Computed values

Formula	Symmetry	System	Method	Remark	Result	experiment
ordered Na0.75Li0.25I	P-43m, no. 215	-	LDA	-	mean electron effective mass 0.32 m_e	-
Zr4ZnPbC2	P-6m2, no. 187	-	MACE-MPA-0 (machine-learned potential)	-	elastic constant C44 49.74 GPa	-
ordered Mo0.5W0.5Co2	F-43m, no. 216	-	WC	doubtful	net magnetic moment 0.16 μB/atom	-
sphalerite (ZnS)	-	-1.2% biaxial strain in the (001) plane	LDA	-	lowest optical phonon at the zone centre (negative if imaginary) 299.0 cm⁻¹	-
Bi2RuFeO6	R3, no. 146	-	r²SCAN	-	density of states within about 0.2 eV of the Fermi level 0.596 states/eV per atom; spin polarisation near the Fermi level 2.03 %; largest spin moment on one atom 3.924 μB	-
MnZnSb2O7	C2, no. 5	+1.6% uniaxial strain along [010]	PBE	-	net magnetic moment 0.45 μB/atom	-
GeSb2S4	R3m, no. 160	-	PBE	doubtful: it includes the strain energy of another functional's geometry	formation energy -0.18 eV/atom	-
TiTaW	Imma, no. 74	-3.6% uniaxial strain along [001]	PBEsol	-	longest distance from Ta to its first shell of neighbours 3.202 Å; mean transverse strain 1.332 %	-
ScAlO3	C2/m, no. 12	-2% uniaxial strain along [010]	rigid-ion Morse (force field)	-	volume 10.3 Å³/atom	unstrained ScAlO3 (Pnma): volume = 9.30 Å³/atom (293 K, diffraction)
Cs2TeCl3I3	R3m, no. 160	-	PBE0@PBE	-	theoretical band gap 3.17 eV	-
ordered AlSe0.5S0.5	P-3m1, no. 164	on the lattice of Ga2SeS	PBE+D3(BJ)	-	static dielectric constant 8.5	-
RuCoSi	Pm	-	PBE	-	density of states within about 0.4 eV of the Fermi level 0.903 states/eV per atom	-
Hf2Zr4CN5	P3m1	-	SevenNet-0 (machine-learned potential)	without LO-TO splitting	highest zone-center phonon frequency 526 cm-1	-
Ga2Al3P3As2	Cm, no. 8	-	LDA	-	formation energy -0.50 eV/atom	-
CrVO4	Pmn21	-	AM05	-	net magnetic moment 0.50 μB/atom	-
GaB3N2As2	R3m, no. 160	-	LAK	-	density of states within about 0.2 eV of the Fermi level 0.030 states/eV per atom	-
wurtzite GaAs	P6_3mc, no. 186	-2.25% uniaxial strain along [11-20]	PET-MAD-S 1.6 (machine-learned potential)	-	volume 22.5 Å³/atom	unstrained GaAs (F-43m): volume = 22.59 Å³/atom (diffraction)
clinocervantite (SbO2)	-	-	HSE06@PBE	-	theoretical band gap 3.30 eV	SbO2 (phase not stated): optical gap = 2.95 eV (UV spectroscopy)
24R-SiC	R3m, no. 160	+3% biaxial strain in the (0001) plane	vdW-DF	-	hole mass (harmonic mean over directions) 0.537 m_e	unstrained SiC (6H, P63mc): hole mass = 1 m_e
La2ScLuO6	P4/mmm	-	MACE-MPA-0 (machine-learned potential)	-	formation energy -3.43 eV/atom	-
orthorhombic NiGe	Pnma	+0.8% uniaxial strain along [100]	PET-MAD-S 1.6 (machine-learned potential)	-	energy relative to the unstrained cell 0.223 meV/atom; uniaxial stress, positive in tension 0.670 GPa	-
Sc8P3I3	C2/m, no. 12	-	vdW-DF2	-	theoretical band gap 0.00 eV	-
YBi2O4Cl	P4/mmm, no. 123	+2.25% biaxial strain in the (110) plane, other dimensions held	PBEsol	-	lowest optical phonon at the zone centre (negative if imaginary) 51.48 cm⁻¹; mean electronic relative permittivity 5.620; long-wavelength refractive index (mean over directions) 2.371	-
TaW6	C2/m	-3.6% biaxial strain in the (001) plane, other dimensions held	AM05	doubtful: the k-mesh, or the interpolation on it, may be too coarse	density of states within about 0.2 eV of the Fermi level 0.389 states/eV per atom	-